compound	space group	case	method	remark	calculated widest band gap in the vicinity of the Fermi level [eV]	calculated energy of the lowest unoccupied state relative to the highest occupied state [eV]	experiment
Br1 Cl3 Cs4	Pm-3m	-	PBEsol	-	4.615	4.615	-
In2 S3	R-3c	Y-for-In substitution (Y(In)), substitution level 1/12	HSE06	-	1.613	1.613	undoped In2 S3 (I41/amd): band gap 2.12 eV (powder, optical characterisation)
LaSb5O12	R-3m	-	HSE06	-	4.702	4.702	-
paraelectric SbSI	-	Hg-for-Sb substitution (Hg(Sb)), substitution level 1/8	HSE06+D3(BJ)	doubtful: the run may have ended in a false, metastable or unconverged electronic or spin state	1.739	0.000	undoped SbSI (paraelectric, Pnma): optical gap 1.95 eV (300 K, optical absorption edge)
Ba3FeO4	R-3c	-	mTASK	-	2.880	2.880	-
Hf1 O4 Zr1	I41md	neutral antisite Zr on the Hf sublattice (Zr(Hf)), 24-atom simulation cell	MS-PBEl	-	4.572	4.572	-
O1 Zn1	P3m1	-	HSE06	-	2.468	2.468	O1 Zn1 (wurtzite, P63mc): band gap 3.2 eV
antifluorite Na2Se	Fm-3m	S substituting for Se, 1 in 8	DD-r2SCANH	-	4.058	4.058	-